Calculated properties

With HSE06, we obtain for Mg4SiS6 (Cc) a calculated direct band gap of 3.81 eV.
Calculations on the (0001) surface of ilmenite-type LiAsO3 (R-3) with HSE06, as a correction to r2SCAN yield an electron affinity (EA) from the HSE06 hybrid functional of 1.58 eV and an ionisation energy (IE) of the most stable crystal face calculated with HSE06 of 7.59 eV.
Calculations on tetragonal Hf2WSi2 (P4/mbm, #127) with r2SCAN yield a density of 12.01 g/cm3, a formation energy with respect to competing phases of -8 meV/atom, an atomization energy per atom of 6.75 eV atom⁻¹ and a total density of states (TDOS) at E_F of 0.25 per eV per atom.
With r2SCAN, we obtain for Na2Rh12Sb7 (P-6) an E_f of -0.5 eV atom⁻¹.
Calculations on tetragonal Tl2CdSnTe4 (I-42m, #121) with HSE06 yield a mean atomic volume of 34 Å³/atom. In experiments on it, the volume is 32.02 Å³/atom (175 K, diffraction).
Calculations on triclinic SbSeS5 (P1, #1) with r2SCAN+rVV10 yield a net magnetic moment μ of 0.0 μ_B/atom.
Calculations on a (110)-oriented orthorhombic CaNiGe2 surface (Cmcm, #63) with RPBE yield a DFT-RPBE adsorption energy E_ad of molecularly adsorbed H2S of -0.36 eV.
Calculations on the (001) surface of scheelite-type BaWO4 (I41/a) with r2SCAN+rVV10 yield an electron affinity (semilocal DFT) of 2.15 eV and a semi-local DFT ionization potential (IP) of 7.35 eV.
With r2SCAN, we obtain for rhombohedral In2Ti5N3 (R-3m, #166) (face: (0 0 1)) a γ_(001) for the most stable termination of 1.01 J m⁻² and a Φ_(001) (most stable termination) of 3.89 eV.
With r2SCAN+rVV10, we obtain for tetragonal Pb2OF2 (P42/nmc, #137) a density of 8.35 g/cm3, a formation energy with respect to competing phases of -1 meV/atom and an atomization energy per atom of 4.23 eV atom⁻¹. As measured, it has a density of 8.16 g/cm³ (single crystal, measured density).
With r2SCAN, we obtain for a (01-12)-oriented rhombohedral indium oxide surface an IP of 6.2 eV. Experiment gives In2O3 (Ia-3) an ionisation energy of 8.15 eV.
With the study of a defect (r2SCAN, against HSE06's band edges), we obtain for the Co_Ge defect in tetragonal ordered MgSn0.5Ge0.5P2 (I-4, #82) a defect formation energy at mid-gap under the most favorable growth conditions of 2.92 eV and a defect formation energy at mid-gap on the lowest-energy site under the most favorable growth conditions of 2.92 eV.